Computed values

Task: estimate the r2SCAN+rVV10 result for neutral interstitial iron in Ti3FeS6 in P-31c (periodic cell with 40 atoms).
Answer: density of states within about 0.4 eV of the Fermi level 0.510 states/eV per atom, spin polarisation near the Fermi level -50.60 %, net spin moment of the cell 17.9 μB and largest spin moment on one atom 3.438 μB

Task: estimate the r2SCAN+D3(BJ)-ATM result for a 2D slab of Sn2O3 (tin sesquioxide) in C2/m (layer count 2).
Answer: calculated band gap 2.03 eV

Q: What does HSE06 give for a (010) film of FePd5 (about 11 Å thick, with Cu for the outermost Pd)?
A: The calculated band gap is 0.00 eV.

Task: estimate the r2SCAN+rVV10 result for a neutral Al-on-Co antisite (next to 7 Al and 1 Ti) in TiCo6Al5 in Cmmm (36-atom cell).
Answer: spin polarisation near the Fermi level 36.24 %, net spin moment of the cell 6.999 μB and largest spin moment on one atom 0.672 μB

Task: estimate the PBEsol result for a neutral silicon monovacancy (site 5 of 5) in ordered MoGe0.75Si1.25 in P4mm (supercell size: 48 atoms, reference: pure elements).
Answer: defect formation energy 3.06 eV

Task: estimate the HSE06 result for Ca5Au4In in P4/mmm.
Answer: calculated band gap 0.00 eV

Task: estimate the PBEsol result for Zr substituting for Ti in B11 TiAg in P4/nmm (1 in 16).
Answer: density of states within about 0.4 eV of the Fermi level 0.581 states/eV per atom

Task: estimate the HSE06 result for the (110) surface of Pt2Pd2Sn in C2/m (10.2 Å film).
Answer: density of states within about 0.2 eV of the Fermi level 0.434 states/eV per atom

Q: What does r²SCAN give for Cd4SSe3 in C2/m?
A: The lattice constant a is 13.20 Å, the lattice constant b is 3.980 Å, the lattice constant c is 6.898 Å, the density is 6.689 g/cm³, the mean distance to the nearest neighbour is 2.777 Å and the β of the conventional cell is 100.1 °.

Q: What does r2SCAN+rVV10 give for a (100) slab of BiCoO3 (bismuth cobaltite) in Pnma (10.9-Å-thick slab)?
A: The ionization energy is 5.13 eV.

Task: estimate the HSE06 result for a (100) slab of SrPdAuAs2 in P4/nmm (8.9-Å-thick slab).
Answer: work function 4.09 eV

Q: What does r²SCAN give for a (100) slab of beta-molybdenum digermanide in I4/mmm (8.2-Å-thick slab)?
A: The density of states within about 0.2 eV of the Fermi level is 0.595 states/eV per atom.

Task: estimate the HSE06 result for Ga substituting for Al (site 1 of 2) in InAl2BP4 in R3m (1 in 8).
Answer: substitution energy 0.47 eV

Task: estimate the r²SCAN result for CsPo in P6_3/mmc.
Answer: volume 55.7 Å³/atom

Q: What does r²SCAN give for a neutral Pt vacancy (site 4 of 4) in Ca2MgPt7P3 in I-4m2 (26-atom cell)?
A: The mean outward shift of the defect site's first shell of neighbours is -0.034 Å and the largest shift of a host atom is 0.105 Å.

Task: estimate the BEEF-vdW result for SnSi3 in P1 (remark: doubtful: it includes the strain energy of another functional's geometry).
Answer: energy of mixing from Si and Sn in the P43212 structure 112.4 meV/atom

Task: estimate the optB86b-vdW result for In substituting for Sr in SrSiO3 in Pm-3m (1 in 8).
Answer: net spin moment of the cell 0.998 μB and largest spin moment on one atom 0.516 μB

Task: estimate the MS1 result for YNb2Ru3 in P4/mmm.
Answer: calculated band gap 0.00 eV

Q: What does r²SCAN give for a copper-for-platinum substitution in WPt4 in C2/m (1 in every 24 substituted)?
A: The lattice constant a is 8.824 Å, the lattice constant b is 3.891 Å, the lattice constant c is 6.248 Å, the mean distance from the doped site to its 12 nearest neighbours is 2.749 Å and the change in volume per atom is -0.610 %.

Task: estimate the r²SCAN result for a germanium-for-gallium substitution in Nb4InGaB2 in P-6m2 (1 in every 4 substituted).
Answer: substitution energy -0.18 eV

Q: What does HSE06 give for Ge substituting for B in SrB2C2 in I4/mcm (1 in 16)?
A: The calculated widest gap near the Fermi level is 0.744 eV and the calculated gap between filled and empty levels is 0.000 eV.

Task: estimate the BEEF-vdW result for a neutral cerium monovacancy in CeRu2Ge2 in I4/mmm (supercell size: 25 atoms, reference: pure elements) (remark: doubtful: it includes the strain energy of another functional's geometry).
Answer: defect formation energy 4.31 eV

Task: estimate the N12 result for CoPt3 in Pm-3m.
Answer: density of states within about 0.4 eV of the Fermi level 1.330 states/eV per atom, spin polarisation near the Fermi level -42.56 % and largest spin moment on one atom 1.757 μB
In experiments on CoPt3 (Pm-3m), the ordered moment is 1.64 μB (for Co, polarized neutron diffraction).

Task: estimate the r²SCAN result for Sc4Sb3AsO12 in R3m.
Answer: volume 14.7 Å³/atom